Simulation summary

* NiZrSi2 (Cmcm): DFT-HSE06 (remark: doubtful: it includes the strain energy of another functional's geometry) formation energy per atom -0.82 eV per atom
* orthorhombic antimony selenide: PBEsol+D3 (remark: doubtful: it includes the strain energy of another functional's geometry) formation energy per atom -0.24 eV per atom [observed: formation enthalpy -127.6 kJ/mol (orthorhombic, 298 K)]
* Pd6BBi2 (Fm-3m): vdW-DF (remark: doubtful: it includes the strain energy of another functional's geometry) formation energy per atom -0.14 eV per atom
* Au2Pd6V (C2/m): SevenNet-l3i5 (machine-learned potential) formation energy per atom -0.17 eV per atom
* ordered Sc4PTe0.5Se0.5S2 (C2/m): PET-MAD-S 1.6 (machine-learned potential) formation energy per atom -1.86 eV per atom
* Zn3Au2Ni3 (P-4m2): PET-OMat-S (machine-learned potential) formation energy per atom -0.14 eV per atom
* Sc4P3Te (P63/mmc): PET-OMat-S (machine-learned potential) formation energy per atom -1.48 eV per atom
* Pt3PdGe2 (Pmc21): DFT-HSE06 (remark: doubtful: it includes the strain energy of another functional's geometry) formation energy per atom -0.60 eV per atom
* AgAuZr6 (I4/mmm): DFT-PBEsol formation energy per atom -0.21 eV per atom
* ordered Zn0.5Hg0.5S0.5Se0.5 (Cc): WC (remark: doubtful: it includes the strain energy of another functional's geometry) formation energy per atom -0.47 eV per atom
* NaICl2 (P63/mmc): DFT-PBEsol formation energy per atom -1.09 eV per atom
* double perovskite DyBa2SbO6: MS1 formation energy per atom -2.75 eV per atom
* Nb2WTaSi4P4 (I4mm): r2SCAN+SOC (remark: doubtful: it includes the strain energy of another functional's geometry) formation energy per atom -0.57 eV per atom
* HfLi2Au2Hg (Cm): vdW-DF-cx (remark: doubtful: it includes the strain energy of another functional's geometry) formation energy per atom -0.32 eV per atom
* ordered Sn0.5Ge0.5Se0.625Te0.375 (Pm): r2SCAN+rVV10 formation energy per atom -0.25 eV per atom
* Li2IrI5Br (Cm): rVV10 formation energy per atom -0.94 eV per atom
* ordered K1.5Rb0.5CdCl2Br2 (Amm2): DFT-PBEsol formation energy per atom -1.57 eV per atom
* SnZrS2Se2 (Pmn21): DFT (LDA) (remark: doubtful: it includes the strain energy of another functional's geometry) formation energy per atom -0.89 eV per atom
* FePtO3 (Cmmm): DFT-PBEsol formation energy per atom -0.80 eV per atom
* Zn2SrGe2 (P4/nmm): PET-OMat-S (machine-learned potential) formation energy per atom -0.38 eV per atom
* ZnMgCu7Ca3 (R-3m): DFT-r2SCAN formation energy per atom -0.10 eV per atom
* Sc2RuPd (P4/mmm): DFT-PBEsol formation energy per atom -0.80 eV per atom
* ordered Au2Zn0.5Hg0.5GeS4 (Pm): PET-OMAD-S (machine-learned potential) formation energy per atom -0.18 eV per atom
* PdP2S6 (C2), isolated sheet, 1 layer: rVV10 formation energy per atom -0.22 eV per atom
* PbBaI (R-3m), isolated sheet, 1 layer: SevenNet-l3i5+D3(BJ) (machine-learned potential) formation energy per atom -1.19 eV per atom
* Rh2CuAl8 (C2/m): AM05 formation energy per atom -0.43 eV per atom
* CuRb2Cs3Sb2 (R-3m): DFT-HSE06 formation energy per atom -0.42 eV per atom
* BiLa4As2Te (P-1): DFT-PBEsol formation energy per atom -1.44 eV per atom
* Pd2In (Pnma): WC (remark: doubtful: it includes the strain energy of another functional's geometry) formation energy per atom -0.49 eV per atom [observed: formation enthalpy -181.2 kJ/mol (powder, 320 K, liquid-tin solution calorimetry)]
* Ca2ScBiO6 (P21/c): DFT-HSE06 formation energy per atom -2.50 eV per atom
* Cr3Mo3W6C7N5 (P1): DFT-r2SCAN (remark: doubtful: the cells may be in different spin or electronic states, so their differences needn't come from the stated change) formation energy per atom -0.18 eV per atom
* SrCaPd2Ga4Si2 (C2): PET-OMat-S (machine-learned potential) formation energy per atom -0.55 eV per atom